{"formula": "FeNi", "sg": "Pm-3m", "lab value": "FeNi (tetrataenite, P4/mmm): density = 8.28 g/cm³", "xc": "DFT (LDA)", "density [g cm⁻³]": 8.969, "mean NN distance [Å]": 2.397, "lattice parameter a [Å]": 2.768, "mean distance between the nickel site and the 8 closest atoms [Å]": 2.397}
{"formula": "MoO3", "case": "sheet, +3% biaxial strain in its plane", "xc": "DFT (LDA)", "effective mass of electrons [m_0]": 0.93}
{"formula": "ordered Ge0.5Si0.5O2", "sg": "P2_12_12", "case": "P = 2 GPa", "xc": "PET-OMAD-S (machine-learned potential)", "cell volume per atom [Å^3/atom]": 8.4}
{"formula": "Hf2N", "sg": "P4_2/mnm", "case": "under uniaxial strain of +3% in the [001] direction", "xc": "DFT-PBE", "lattice parameter a [Å]": 5.309, "unit cell dimension c [Å]": 3.352, "density [g cm⁻³]": 13.04, "mean NN distance [Å]": 2.214, "minimum first-shell distance around N [Å]": 2.214, "longest N–neighbour distance in the first coordination sphere [Å]": 2.276}
{"formula": "ordered In0.75Ga0.25P0.75Sb0.25", "sg": "Pmm2", "xc": "DFT-r2SCAN", "remark": "doubtful: the gap is so narrow that the bands may be inverted", "orientationally averaged effective hole mass (harmonic average) [m_0]": 0.344}
{"formula": "orthorhombic P2W", "case": "(100) in-plane biaxial strain of +0.5%", "lab value": "unstrained P2W (Cmc21): volume = 14.64 Å³/atom (diffraction)", "xc": "DFT-PBE", "cell volume per atom [Å^3/atom]": 15.0}
{"formula": "BiKZn", "sg": "P4/nmm", "xc": "SevenNet-0 (machine-learned potential)", "G_VRH [GPa]": 7.68, "E_Hill [GPa]": 20.32, "second-order elastic constant C11 [GPa]": 37.86, "second-order elastic constant C12 [GPa]": 10.03, "second-order elastic constant C13 [GPa]": 13.74, "second-order elastic constant C33 [GPa]": 23.65}
{"formula": "In2N4ScY", "sg": "Pmm2", "case": "under uniaxial strain of -0.8% in the [100] direction", "xc": "DFT-PBE", "calculated E_g^dir [eV]": 1.449}
{"formula": "2H-WSe2", "sg": "P63/mmc", "case": "at 2 GPa", "lab value": "WSe2 (P63/mmc) at ambient pressure: volume = 20.26 Å³/atom (diffraction)", "xc": "DFT (LDA)", "cell volume per atom [Å^3/atom]": 18.9}
{"formula": "GeO6Si2", "sg": "C222", "case": "+2% biaxial strain parallel to (100), zero out-of-plane strain", "xc": "HSE06@PBE", "calculated E_g^dir [eV]": 6.301}
{"formula": "TiWSi", "sg": "P-62m", "xc": "RPBE", "calculated energy band gap [eV]": 0.00}
{"formula": "AsCr2", "sg": "P4/nmm", "case": "(001) in-plane biaxial strain of -2%", "xc": "DFT-PBEsol", "remark": "doubtful", "magnetic moment [Bohr magnetons per atom]": 0.00}
{"formula": "K4O6SbV", "sg": "P3", "xc": "DFT (LDA)", "effective mass of electrons [m_0]": 1.49}
{"formula": "AlLuO3", "sg": "R3c", "lab value": "AlLuO3 (Pnma): refractive index = 1.94 (298 K, Ce-activated)", "xc": "DFT-PBE", "softest optical mode frequency at q = 0 (negative if unstable) [cm-1]": 116.9, "direction-averaged optical dielectric constant": 3.935, "static refractive index n(0) averaged over directions": 1.984, "birefringence Δn (n_e − n_o)": -0.035}
{"formula": "monoclinic HfO2", "sg": "P2_1/c", "case": "+1% biaxial strain parallel to (010), zero out-of-plane strain", "xc": "DFT (LDA)", "effective mass of electrons [m_0]": 1.47}
{"formula": "rock-salt GaP", "lab value": "GaP (cubic, F-43m): bulk modulus = 89 GPa", "xc": "DFT-r2SCAN", "bulk elastic modulus [GPa]": 103}
{"formula": "ZnSnO3", "sg": "Pnma", "lab value": "ZnSnO3 (R-3): band gap = 3.7 eV (powder, optical absorption)", "xc": "HSE06@PBE", "calculated E_g^dir [eV]": 2.648}
{"formula": "cubic perovskite NbO3Sr", "case": "under uniaxial strain of -0.5% in the [110] direction", "xc": "DFT-PBE", "remark": "doubtful", "average DOS within approximately ±0.2 eV of the Fermi level [states/eV per atom]": 0.251}
{"formula": "O3SrZr", "sg": "Pm-3m", "case": "cell parameters taken from SrTiO3", "xc": "DFT (LDA)", "orientationally averaged effective hole mass (harmonic average) [m_0]": 0.547}
{"formula": "AuCa2InO4", "sg": "P4/mmm", "xc": "DFT-PBE", "average DOS within approximately ±0.2 eV of the Fermi level [states/eV per atom]": 0.154}
{"formula": "HfN4NbTa2", "sg": "P3m1", "case": "ordered P3m1 structure with 20% unlike-atom pairs", "xc": "DFT-r2SCAN", "calculated energy band gap [eV]": 0.00}
{"formula": "BiSb5Se9", "case": "nanosheet", "xc": "LAK", "conduction band minimum below the vacuum level [eV]": 4.50}
{"formula": "B2K3Nb3O12", "sg": "P31m", "case": "(0001) in-plane biaxial strain of +0.8%", "lab value": "unstrained B2K3Nb3O12 (P31m): a = 8.753, c = 3.966 Å (diffraction)", "xc": "DFT-PBEsol", "lattice parameter a [Å]": 8.875, "unit cell dimension c [Å]": 3.894, "density [g cm⁻³]": 3.812, "mean NN distance [Å]": 1.829, "minimum first-shell distance around K [Å]": 2.794, "longest K–neighbour distance in the first coordination sphere [Å]": 3.350}
{"formula": "chalcopyrite CuGaSe2", "case": "P = 2 GPa", "xc": "DFT-r2SCAN", "softest optical mode frequency at q = 0 (negative if unstable) [cm-1]": 63.35}